Compound, Symmetry, Case, Method, Remark, Result, experiment
thortveitite-type In2Ge2O7, -, -, SevenNet-l3i5 (machine-learned potential), -, ΔH_f -1.63 eV atom⁻¹, -
InGaAl2N4, Cm, (001)-plane biaxial strain: +1.6%, DFT (PBE), -, longest Al bond length in the first coordination shell 1.999 angstrom; lattice strain Δd/d_0 of the (001) planes -1.222 %, -
PbCdSb4O12, P-31m, -, SevenNet-l3i5 (machine-learned potential), -, isotropic shear modulus μ (Hill approximation) 42.43 GPa; modulus of elasticity (Hill average) 111.0 GPa; C11 215.4 GPa; C12 106.4 GPa; C13 52.82 GPa; C33 102.1 GPa, -
InTe, -, sheet, DFT (PBEsol), without LO-TO splitting, highest optical phonon frequency at Γ 204 cm^-1, -
NaLaHf2O6, P4/mmm, -, DFT (PBE), doubtful: it includes the strain energy of another functional's geometry, ΔH_f -3.27 eV atom⁻¹, -
ScInSiGeO7, P1, -, DFT (PBE), -, cell volume per atom 12.6 Å3/atom, -
NiTi, P21/m, -3% biaxial strain in the (010) plane, MEAM (force field), doubtful: it relaxed to a cell whose proportions differ from the given one's by over 8%, cell volume per atom 13.6 Å3/atom, unstrained NiTi (P21/m): volume = 13.70 Å³/atom (diffraction)
CoNiCu2, P4mm, -, DFT-LDA, -, density of states N(E) averaged over approximately E_F ± 0.2 eV 0.749 states/eV per atom; average electron speed at the Fermi level 3.321 10⁵ m/s; degree of spin polarisation around E_F -46.80 %; largest on-site spin moment 1.419 μB, -
FeCo2Ni, P4mm, on the lattice of FeCo2Pd, DFT (PBEsol), -, computed band gap E_g 0.00 eV, -
w-AlN, -, -1% [11-20] uniaxial strain, DFT (PBE), -, lowest optical phonon frequency at Γ (imaginary shown as negative) 234.2 cm^-1, -
Sr2HfPbO6, Fm-3m, -, DFT-LDA, -, cell volume per atom 14.2 Å3/atom, -
SnZnO2, Pm, -, DFT (PBE), -, ΔH_f -1.20 eV atom⁻¹, -